Task: estimate the optB88-vdW result for PtGeSi (space group P-62m).
Answer: volume per atom 17.1 Å3/atom

Task: estimate the SevenNet-0 (machine-learned potential) result for C1 Cu1 Nb2 S2 (space group P3m1) (at 10 GPa).
Answer: volume per atom 14.0 Å3/atom

Task: estimate the DFT-r2SCAN result for AlInSbBi (space group Pmm2).
Answer: volume per atom 33.7 Å3/atom

Q: What does DFT-r2SCAN give for Hf3 P4 V1 (space group P3m1)?
A: The volume per atom is 17.2 Å3/atom.

Q: What does DFT (LDA) give for Hf2N2S (space group Immm) (-3.6% uniaxial strain along [010])?
A: The volume per atom is 15.7 Å3/atom.

Task: estimate the DFT-r2SCAN result for BN (space group F-43m) (+1.6% biaxial strain in the (110) plane).
Answer: volume per atom 6.1 Å3/atom
In experiments on unstrained BN (F-43m), the volume is 5.91 Å³/atom (diffraction).

Q: What does DFT-PBEsol give for Mg1 P2 Sn1 (space group I-42d)?
A: The volume per atom is 24.8 Å3/atom.

Q: What does DFT-PBEsol give for chalcopyrite ZnGeAs₂ (under biaxial strain of +1.2% in the (110) plane)?
A: The volume per atom is 22.7 Å3/atom.
Experiment gives unstrained ZnGeAs2 (I-42d) a volume of 22.40 Å³/atom (diffraction).

Task: estimate the vdW-DF result for Ag1 Al1 Mg1 Te3 (space group Cm).
Answer: volume per atom 34.0 Å3/atom

Task: estimate the DFT-r2SCAN result for LiSnAs (space group R-3m) (-3% biaxial strain in the (10-10) plane).
Answer: volume per atom 21.4 Å3/atom

Q: What does DFT-r2SCAN give for O1 Se2 Sr3 (space group P-3m1)?
A: The volume per atom is 25.8 Å3/atom.

Task: estimate the vdW-DF-cx result for NaCaInF6 (space group P3).
Answer: volume per atom 11.8 Å3/atom

Task: estimate the PET-OMat-S (machine-learned potential) result for ferroelectric LiNbO₃ (at 6 GPa).
Answer: volume per atom 10.5 Å3/atom
As measured, LiNbO3 (R3c) at ambient pressure has a volume of 10.62 Å³/atom (diffraction).

Task: estimate the DFT-PBEsol result for Mo7Au (space group P4/mmm).
Answer: volume per atom 15.6 Å3/atom

Task: estimate the DFT-r2SCAN result for BaHCl2 (space group P2/m).
Answer: volume per atom 25.1 Å3/atom

Q: What does r2SCAN-L give for Ir1 Ru2 (space group Immm)?
A: The volume per atom is 14.0 Å3/atom.

Task: estimate the vdW-DF-cx result for hexagonal La₂O₃ (space group P-3m1).
Answer: volume per atom 16.1 Å3/atom
Experiment gives La2O3 (Ia-3) a volume of 18.62 Å³/atom (diffraction).

Task: estimate the DFT-r2SCAN result for Al1 Ti3 Zn2 (space group Cmmm).
Answer: volume per atom 15.5 Å3/atom

Task: estimate the DFT-r2SCAN result for Hg1 S2 Zn1 (space group I-42d).
Answer: volume per atom 22.5 Å3/atom

Q: What does DFT-HSE06 give for Nb1 Pd2 Zn3 (space group P4mm)?
A: The volume per atom is 15.0 Å3/atom.

Q: What does HISS give for wurtzite CdO (under biaxial strain of +3% in the (10-10) plane)?
A: The volume per atom is 16.3 Å3/atom.
As measured, unstrained CdO (Fm-3m) has a volume of 12.95 Å³/atom (diffraction).

Task: estimate the DFT (LDA) result for B2 Cu2 S1 Se3 (space group C2).
Answer: volume per atom 15.6 Å3/atom

Q: What does DFT-HSE06 give for Ni1 Re2 Sn3 (space group Cmmm)?
A: The volume per atom is 19.2 Å3/atom.

Q: What does Stillinger-Weber (force field) give for Cd1 S4 Te2 Zn5 (space group Cm)?
A: The volume per atom is 23.5 Å3/atom.